Calculated properties

When GaP0.2As0.8 (alloy, F-43m) is measured, the band gap is 1.67 eV (polycrystal, 1e+17 carriers per cm³, 300 K, direct, electroreflectance). With r2SCAN meta-GGA, we obtain for Ga5PAs4(100) surface [Imm2] (6.0 Å thick film) a calculated Eg (direct) of 0.801 eV.
Experimentally, Mg3V2O8 (Cmce) has an optical gap of 3.85 eV (fundamental absorption boundary, optical absorption). With HSEsol, we obtain for Mg3V2O8 [R-3m] a calculated Eg (direct) of 5.113 eV.
Calculations on Sn2Ge3SeTe4(11-20) surface [R3m] (8.7 Å thick film) with HISS yield a calculated Eg (direct) of 1.352 eV.
With mBEEF, we obtain for Na2AgCl3(001) surface [Immm] (11.7 Å thick film) a calculated Eg (direct) of 3.371 eV.
Calculations on perovskite CaSnO3(100) surface (8.5 Å thick film) with HISS+SOC yield a calculated Eg (direct) of 4.042 eV.
Calculations on a 2D form of InSbS3 [C2/m] (1-layer-thick film) with HISS yield a calculated Eg (direct) of 2.528 eV and a harmonic mean of the directional hole effective masses of 0.749 mₑ.
With HSEsol, we obtain for CdZnO2 [Pna21] a calculated Eg (direct) of 1.507 eV.
Calculations on K2HgSeTe(100) surface [P21/m] (15.9 Å thick film) with HISS+SOC yield a calculated Eg (direct) of 1.939 eV.
With HSE06 hybrid DFT, we obtain for InGa2P2Sb [Cm] a calculated Eg (direct) of 1.152 eV.
With r2SCAN+SOC, we obtain for KSnH(010) surface [P21/m] (9.2 Å thick film) a calculated Eg (direct) of 0.502 eV.
Calculations on a (100) slab of K2CdSiTe4 (about 13 Å thick, orientation given in the ordered crystal's axes, with selenium in place of the outermost tellurium) with HSE12s yield a calculated Eg (direct) of 2.317 eV.
With r2SCAN meta-GGA, we obtain for the (010) surface of BaScCuSe3 [P21/m] (6.0 Å film) a calculated Eg (direct) of 1.087 eV.
With HSE06 hybrid DFT, we obtain for Al5As3Sb2(11-20) surface [R3m] (6.2 Å thick film) a calculated Eg (direct) of 0.714 eV.
Calculations on Ag2SiTe3(010) surface [Cc] (13.3 Å thick film) with HISS+SOC yield a calculated Eg (direct) of 1.599 eV.
With rSCAN, we obtain for GaS2 [P-1] a calculated Eg (direct) of 1.352 eV.
Calculations on Hg3Zn2Se2Te3 [Cm] with HSE06 hybrid DFT yield a calculated Eg (direct) of 0.468 eV.
Calculations on Tl2ZrBr6(001) surface [C2/m] (12.2 Å thick film) with HSE06 hybrid DFT yield a calculated Eg (direct) of 3.737 eV.
Calculations on Ag2TeS3(010) surface [Cc] (5.7 Å thick film) with HSE06 hybrid DFT yield a calculated Eg (direct) of 2.636 eV.
With GGA-PBEsol, we obtain for the (001) surface of Mg2GeSi2O8 [C2/m] (15.2 Å film) a calculated Eg (direct) of 2.507 eV.
In experiments on bulk ZrNCl (R-3m), the smallest direct gap is 3.4 eV (at an unstated temperature, by optical absorption). With evGW0@PBEsol, we obtain for a 2D form of alpha-ZrNCl [Pmmn] (1-layer-thick film) a calculated Eg (direct) of 3.680 eV.
With HSE06+D3(BJ), we obtain for a 2D form of BiSbSeTe2 [R-3m] (2-layer stack) a calculated Eg (direct) of 0.856 eV.
With HISS, we obtain for a sheet of In4Se3S [Pm] (2 layers) a calculated Eg (direct) of 2.269 eV.
With HSE06 hybrid DFT, we obtain for CdIn4P4Se(11-20) surface [R3m] (8.4 Å thick film) a calculated Eg (direct) of 1.919 eV.
Calculations on BaAg2Te2 [Pnma] with HISS yield a calculated Eg (direct) of 1.856 eV.
With sX-LDA, we obtain for the (100) surface of Al5PAsSb3 [Imm2] (8.4 Å film) a calculated Eg (direct) of 1.149 eV.
With PBEsol+D3(BJ), we obtain for Cd4HgS4Se(010) surface [Imm2] (8.3 Å thick film) a calculated Eg (direct) of 1.349 eV.
With AM05, we obtain for Ga4NPAs2 [I-42m] a calculated Eg (direct) of 0.263 eV.
With GGA-PBEsol, we obtain for CsTlTe(11-20) surface [P3m1] (9.9 Å thick film) a calculated Eg (direct) of 1.552 eV.
With GGA-PBEsol, we obtain for RbBrF6(11-20) surface [R-3m] (3.9 Å thick film) a calculated Eg (direct) of 3.746 eV.
With HSE06+D3, we obtain for a 2D form of SnPtO4 [C2/m] (1-layer-thick film) a calculated Eg (direct) of 3.883 eV and a harmonic mean of the directional hole effective masses of 1.526 mₑ.
Calculations on a sheet of MgCd2Cl6 [C2/m] (3 layers) with TASK yield a calculated Eg (direct) of 5.907 eV.
With GGA-PBEsol, we obtain for ScSbTe3(010) surface [Pnma] (4.2 Å thick film) a calculated Eg (direct) of 1.189 eV.